Computed values

Q: What does vdW-DF give for hexagonal Sb$_2$Te (P$\bar{3}$m1) (uniaxially strained by +1.6% along [1$\bar{1}$00])?
A: The volume per atom is 37.2 Å³/atom.

Task: estimate the r2SCAN result for K$_2$LiI$_2$Br (Immm).
Answer: volume per atom 36.7 Å³/atom

Task: estimate the r2SCAN+SOC result for Cu$_3$AsS$_4$ (P$\bar{4}$3m) (+3% (111) biaxial strain).
Answer: volume per atom 18.8 Å³/atom
Experimentally, unstrained Cu3AsS4 (Pmn21) has a volume of 18.46 Å³/atom (diffraction).

Task: estimate the BEEF-vdW result for Cu$_2$ZnGeTe$_2$S$_2$ (Fmm2).
Answer: volume per atom 24.0 Å³/atom

Task: estimate the HSE06 result for Cu$_2$SiSe$_3$ (Imm2) (at p = 2 GPa).
Answer: volume per atom 20.5 Å³/atom

Task: estimate the PBEsol result for CaPdH$_2$ (R$\bar{3}$m).
Answer: volume per atom 14.0 Å³/atom

Q: What does r2SCAN give for ordered InP$_{0.8}$As$_{0.2}$ (I$\bar{4}$m2)?
A: The volume per atom is 26.3 Å³/atom.

Task: estimate the GFN1-xTB (tight binding) result for In3BP3As (R3m).
Answer: volume per atom 23.2 Å³/atom

Q: What does MACE-MPA-0+D3(BJ) (machine-learned potential) give for Zn2Cd3HgO6 (P1)?
A: The volume per atom is 15.1 Å³/atom.

Task: estimate the PBEsol result for VMnGa (I4mm) (uniaxially strained by -1.5% along [001]).
Answer: volume per atom 12.2 Å³/atom

Task: estimate the r2SCAN+SOC result for In2Al3N3P2 (R3m).
Answer: volume per atom 16.0 Å³/atom

Q: What does PBEsol give for BaSrAg$_2$S$_2$Se (Cm)?
A: The volume per atom is 25.8 Å³/atom.

Task: estimate the HSE06 result for ordered Sr$_2$Zn$_{0.5}$Cd$_{0.5}$Bi$_2$ (Cm).
Answer: volume per atom 35.0 Å³/atom

Task: estimate the r2SCAN result for CdNiSnSe$_4$ (I$\bar{4}$) (remark: not the ground state).
Answer: volume per atom 26.6 Å³/atom

Task: estimate the PET-MAD-S 1.6+D3(BJ) (machine-learned potential) result for Rb$_2$HOBr (P2$_1$/m) (uniaxially strained by +1% along [001]).
Answer: volume per atom 25.6 Å³/atom

Task: estimate the LDA result for ordered In$_{0.2}$Ga$_{0.6}$Al$_{0.2}$P (Cm).
Answer: volume per atom 20.7 Å³/atom

Task: estimate the OFR2 result for TaPt$_2$ (Cmcm).
Answer: volume per atom 15.9 Å³/atom
Measurements on it find a volume of 15.90 Å³/atom (diffraction).

Task: estimate the MACE-MPA-0 (machine-learned potential) result for ordered In$_{0.75}$Ga$_{0.25}$P$_{0.5}$Sb$_{0.5}$ (Cm).
Answer: volume per atom 29.4 Å³/atom

Task: estimate the HSE06+D3(BJ) result for C$_2$H$_3$AuClN (P2$_1$/m).
Answer: volume per atom 14.2 Å³/atom

Q: What does MACE-MPA-0 (machine-learned potential) give for Hf$_2$S (P6$_3$/mmc) (-1.5% (0001) biaxial strain)?
A: The volume per atom is 19.2 Å³/atom.

Q: What does PBEsol give for ordered In$_{0.75}$Ga$_{0.25}$As$_{0.5}$Sb$_{0.5}$ (C2/m)?
A: The volume per atom is 23.9 Å³/atom.

Task: estimate the PBEsol result for ordered Ba$_{0.75}$Sr$_{0.25}$ (P4/mmm).
Answer: volume per atom 56.5 Å³/atom

Task: estimate the PET-OMat-S (machine-learned potential) result for SrIn$_4$AgPd$_2$ (Immm).
Answer: volume per atom 23.2 Å³/atom

Task: estimate the WC result for BaZn$_2$O$_3$ (Immm).
Answer: volume per atom 13.1 Å³/atom